Computed values

We ran HSE06 on HfNb3In2 (space group P1) (-1% biaxial strain in the (001) plane) and found that its volume is 19.4 Å³ per atom.

When ramsdellite-type titania is calculated with r²SCAN, the volume is 11.3 Å³ per atom. When it is measured, the volume is 11.43 Å³/atom (diffraction).

When TaCoGe (space group P-43m) is calculated with GGA-PBEsol, the volume is 15.8 Å³ per atom.

When Al6GaP4As3 (space group R3m) is calculated with GFN1-xTB (tight binding), the volume is 21.7 Å³ per atom.

When La4IrSeS2 (space group P2/m) (uniaxially strained by -1.2% along [001]) is calculated with PET-OMAD-S (machine-learned potential), the volume is 25.7 Å³ per atom.

We ran GGA-PBEsol on PdZn4 (space group Immm) and found that its volume is 13.9 Å³ per atom.

When Li3GdSb2 (space group P-3m1) is calculated with PET-OMat-S (machine-learned potential), the volume is 21.7 Å³ per atom.

When α-cristobalite germania (space group P4_12_12) is calculated with SCAN, the volume is 14.5 Å³ per atom. When GeO2 (P42/mnm) is measured, the volume is 9.23 Å³/atom (diffraction).

We ran LDA on CrIr3 (space group P6_3/mmc) (remark: doubtful) and found that its volume is 13.1 Å³ per atom.

When Na2Bi2O2SSe (space group Cmm2) (Cmm2 order) is calculated with GGA-PBEsol (remark: doubtful: it relaxed to a cell whose proportions differ from the given one's by over 8%), the volume is 18.8 Å³ per atom.

We ran LDA on BSe (boron monoselenide) (space group Fm-3m) and found that its volume is 12.4 Å³ per atom.

When InGa6As3Sb4 (space group R3m) (-2% biaxial strain in the (0001) plane) is calculated with SevenNet-l3i5+D3(BJ) (machine-learned potential), the volume is 26.0 Å³ per atom.

We ran GGA-PBEsol on LuSbO4 (space group P2/c) and found that its volume is 12.3 Å³ per atom.

When Ti3Cu (space group Pm-3m) is calculated with LDA, the volume is 14.6 Å³ per atom. Experiment gives Ti3Cu (P4/mmm) a volume of 15.53 Å³/atom (diffraction).

We ran PET-MAD-S 1.6 (machine-learned potential) on CaAgGa3 (space group I-4m2) and found that its volume is 19.8 Å³ per atom.

We ran r²SCAN on SrCdGe2As4 (space group P1) and found that its volume is 25.7 Å³ per atom.